Calculated properties

PdNi₂ [I4/mmm], AFM, alternating (110) planes by WC (remark: doubtful) => density of states N(E) averaged over approximately EF ± 0.4 eV 2.001 states/eV per atom
Hf2TiNiSi8 [Pm], +4.5% biaxial strain in the (001) plane, other dimensions held by DFT (PBEsol) => density of states N(E) averaged over approximately EF ± 0.4 eV 0.325 states/eV per atom, strain energy per atom 46.57 meV/atom, ⟨σ∥⟩ (tension positive) 10.24 GPa
Hf₃MoN₄ [Pmn2₁] by DFT (LDA) => density of states N(E) averaged over approximately EF ± 0.4 eV 0.384 states/eV per atom
MnFe₂Ni₉ [P4/mmm], (001)-plane biaxial strain: +1.5% by DFT (PBEsol) => density of states N(E) averaged over approximately EF ± 0.4 eV 0.851 states/eV per atom, electron spin polarization in an energy window around EF -35.35 %, largest on-site spin moment 3.256 Bohr magnetons, strain energy per atom 3.850 meV/atom, ⟨σ∥⟩ (tension positive) 3.761 GPa
Ta5C6 [P63/mcm] by DFT (PBE) (remark: doubtful: the average over energy may be far from the value at the Fermi level itself, and can even change the other way) => density of states N(E) averaged over approximately EF ± 0.4 eV 0.318 states/eV per atom
SbB₂As₃ [Cmc2₁], under 16 GPa pressure by DFT (LDA) => density of states N(E) averaged over approximately EF ± 0.4 eV 0.174 states/eV per atom
Hf3WO8 [Pmmm], +3% biaxial strain in the (001) plane by DFT (PBEsol) (remark: doubtful: the average over energy may be far from the value at the Fermi level itself, and can even change the other way) => density of states N(E) averaged over approximately EF ± 0.4 eV 0.418 states/eV per atom
ZrTiN2 [P2/m] by DFT (LDA) => density of states N(E) averaged over approximately EF ± 0.4 eV 0.370 states/eV per atom
ZnMn₂Te₄ [Fd3̄m] by DFT (PBE) => density of states N(E) averaged over approximately EF ± 0.4 eV 0.478 states/eV per atom, electron spin polarization in an energy window around EF 41.96 %, largest on-site spin moment 3.682 Bohr magnetons
Ni (nickel), ferromagnetic order by DFT (PBEsol) => density of states N(E) averaged over approximately EF ± 0.4 eV 1.509 states/eV per atom, electron spin polarization in an energy window around EF -66.25 %, largest on-site spin moment 0.680 Bohr magnetons, unscreened plasma energy averaged over polarisation directions 7.285 eV, ρ0λ averaged over transport directions 3.917 10⁻¹⁶ Ω m² [experiment: Ni (Fm-3m): plasma energy 4.9 eV, product of resistivity and mean free path 18.3 10⁻¹⁶ Ω m² (film, 295 K, by Fuchs' model, Fuchs-Sondheimer fit of resistivity against thickness); Ni (fcc, Fm-3m): ordered moment 0.6 μB (for Ni, 0 K, neutron diffraction)]
Sb₃Te₄ [P6₃/m] by DFT (PBE) (remark: doubtful) => density of states N(E) averaged over approximately EF ± 0.4 eV 0.443 states/eV per atom
TiVO₄ [Pnc2] by DFT (r2SCAN) => density of states N(E) averaged over approximately EF ± 0.4 eV 0.293 states/eV per atom, electron spin polarization in an energy window around EF 99.48 %, largest on-site spin moment 1.010 Bohr magnetons
Pd₂Se₃S [P2₁], (001)-plane biaxial strain: -0.75% by optB88-vdW (remark: doubtful) => density of states N(E) averaged over approximately EF ± 0.4 eV 0.226 states/eV per atom
ScMn6Ge6 [P6/mmm] by DFT (r2SCAN) => density of states N(E) averaged over approximately EF ± 0.4 eV 0.393 states/eV per atom, electron spin polarization in an energy window around EF -9.26 %, largest on-site spin moment 2.373 Bohr magnetons [experiment: ordered moment 2.12 μB (for Mn, at 1.5 K, by neutron diffraction, on a powder)]
Zr₂S₃Te [Pmn2₁] by DFT (LDA) => density of states N(E) averaged over approximately EF ± 0.4 eV 0.392 states/eV per atom
In₄AlSbAs₆ [C222] by LAK => density of states N(E) averaged over approximately EF ± 0.4 eV 0.157 states/eV per atom
HfTaV₄N₆ [P3m1], (101̄0)-plane biaxial strain: -2.4% by DFT (LDA) => density of states N(E) averaged over approximately EF ± 0.4 eV 0.665 states/eV per atom, strain energy per atom 17.95 meV/atom, ⟨σ∥⟩ (tension positive) -12.48 GPa
ZrNbN₂ [Imma], +1% uniaxial deformation along [100] by DFT (PBEsol) => density of states N(E) averaged over approximately EF ± 0.4 eV 0.385 states/eV per atom, strain energy per atom 1.192 meV/atom, axial stress under uniaxial loading (tensile positive) 3.587 GPa
FeNiB₂ [I4̄m2] by DFT (LDA) => density of states N(E) averaged over approximately EF ± 0.4 eV 0.575 states/eV per atom, electron spin polarization in an energy window around EF -41.33 %, largest on-site spin moment 0.904 Bohr magnetons
Sr2MnO3Cl [P4/nmm], spins alternating (100) planes by DFT (LDA) (remark: doubtful) => density of states N(E) averaged over approximately EF ± 0.4 eV 0.199 states/eV per atom
WMo2VTe8 [Pm], -1.2% biaxial strain in the (001) plane by PBE+D3(BJ) => density of states N(E) averaged over approximately EF ± 0.4 eV 0.363 states/eV per atom, strain energy per atom 3.475 meV/atom, ⟨σ∥⟩ (tension positive) -1.990 GPa
NbMoN2 [P-3m1] by DFT (r2SCAN) => density of states N(E) averaged over approximately EF ± 0.4 eV 0.411 states/eV per atom
Hf₂CN [P2/m] by TPSS => density of states N(E) averaged over approximately EF ± 0.4 eV 0.222 states/eV per atom
Nb₃TiO₈ [C2/m] by DFT (PBE) => density of states N(E) averaged over approximately EF ± 0.4 eV 0.543 states/eV per atom, electron spin polarization in an energy window around EF 9.11 %
GeCO₄ [P4/nbm] by DFT (r2SCAN) (remark: doubtful) => density of states N(E) averaged over approximately EF ± 0.4 eV 0.245 states/eV per atom
cementite-type nickel carbide by rSCAN => density of states N(E) averaged over approximately EF ± 0.4 eV 0.636 states/eV per atom
Mo₄Se₃Te₅ [Pm], (001)-plane biaxial strain: -2% by PBE+D3(BJ) => density of states N(E) averaged over approximately EF ± 0.4 eV 0.333 states/eV per atom, strain energy per atom 9.174 meV/atom, ⟨σ∥⟩ (tension positive) -3.224 GPa
Zr₃Fe₆Sn₂C [P3̄m1] by DFT (PBEsol) => density of states N(E) averaged over approximately EF ± 0.4 eV 0.712 states/eV per atom
MnFeIn₄O₈ [F4̄3m], (001)-plane biaxial strain: +2% by DFT (PBEsol) (remark: not the ground state; doubtful) => density of states N(E) averaged over approximately EF ± 0.4 eV 0.233 states/eV per atom, electron spin polarization in an energy window around EF -90.03 %
Li3Fe3NiO8 [R-3m] by DFT (PBEsol) => density of states N(E) averaged over approximately EF ± 0.4 eV 0.516 states/eV per atom, electron spin polarization in an energy window around EF -90.08 %, largest on-site spin moment 1.042 Bohr magnetons
Ti₈Al₄CN₃ [P2/m], (001)-plane biaxial strain: +3% by DFT (PBE) (remark: doubtful: the average over energy may be far from the value at the Fermi level itself, and can even change the other way) => density of states N(E) averaged over approximately EF ± 0.4 eV 0.459 states/eV per atom
AlB5N5P [P3m1] by DFT (r2SCAN) => density of states N(E) averaged over approximately EF ± 0.4 eV 0.262 states/eV per atom